Computed values

LaSe2 [P21/c]; r2SCAN; computed least direct gap: 1.00 eV
Hg₂CuBS₄ [I-4, tetragonal]; HSE06; computed least direct gap: 1.29 eV
Bi₄Te₃Se₃ [R3m, rhombohedral]; r2SCAN+rVV10; computed least direct gap: 0.46 eV
delafossite CuAlO2 [R-3m]; HSE06; computed least direct gap: 3.99 eV; density: 5.11 g/cm³; energy above competing phases: -35 meV/atom [experimental value: density 5.104 g/cm³ (rhombohedral, X-ray)]
Ni2Mn3O8 [C2/m]; HSE06; computed least direct gap: 3.27 eV; density: 5.29 g/cm³; energy above competing phases: 19 meV/atom
Pb₂B₂O₅ [P1, triclinic]; HSE06; computed least direct gap: 3.98 eV; computed band gap with spin-orbit coupling: 3.71 eV; density: 6.93 g/cm³; energy above competing phases: -7 meV/atom
chalcopyrite AlCuTe₂; HSE06+D3; computed least direct gap: 2.26 eV; computed band gap with spin-orbit coupling: 2.05 eV; density: 5.46 g/cm³; energy above competing phases: -46 meV/atom [experimental value: band gap 2.06 eV (chalcopyrite, 300 K), band gap 2.06 eV, density 5.5 g/cm³ (chalcopyrite)]
wurtzite BeO; r2SCAN0; computed least direct gap: 11.09 eV; density: 3.09 g/cm³; energy above competing phases: -3024 meV/atom [experimental value: band gap 10.6 eV (wurtzite), density 3000 kg/m³ (300 K)]
Ag₂SrSiTe₄ [I222, orthorhombic]; HSE06; computed least direct gap: 0.15 eV
Cd₄Te₃S [Pmm2, orthorhombic]; HSE06; computed least direct gap: 1.35 eV
Cu₂GeO₃ [Cmc2₁, orthorhombic]; HSE06; computed least direct gap: 2.10 eV
malayaite (SnCaSiO₅); HSE06; computed least direct gap: 5.43 eV